| Compound | Space group | System | measured | Method | V/N [Å^3/atom] |
|---|---|---|---|---|---|
| gamma TiAl | - | +3% equibiaxial strain in (001) | - | MEAM (force field) | 16.8 |
| anatase TiO2 | No. 141 | - | volume = 11.35 Å³/atom (298 K, diffraction) | GFN1-xTB (tight binding) | 10.2 |
| rock-salt SrSe | - | -3.6% equibiaxial strain in (001) | unstrained SrSe (Fm-3m): volume = 30.23 Å³/atom (diffraction) | PET-OMat-S (machine-learned potential) | 29.5 |
| NaI | Fm-3m | - | volume = 33.90 Å³/atom (diffraction) | PBEsol | 32.9 |